Simulation summary

Crystal  Symmetry  Functional  Volume per atom [Å^3/atom]  experiment
W₂MoO₉  P3̄m1  PET-OMat-S (machine-learned potential)  14.2  -
TiN  P6₃/mmc  PET-OMAD-S (machine-learned potential)  9.2  TiN (Fm-3m): volume = 9.51 Å³/atom (diffraction)
Sb2Se2Te  Cm  r²SCAN+D4  29.1  Sb2Se2Te (R3m): volume = 28.79 Å³/atom (diffraction)
SbAs  R3m  DFT (PBEsol)  25.0  SbAs (R-3m): volume = 25.35 Å³/atom (diffraction)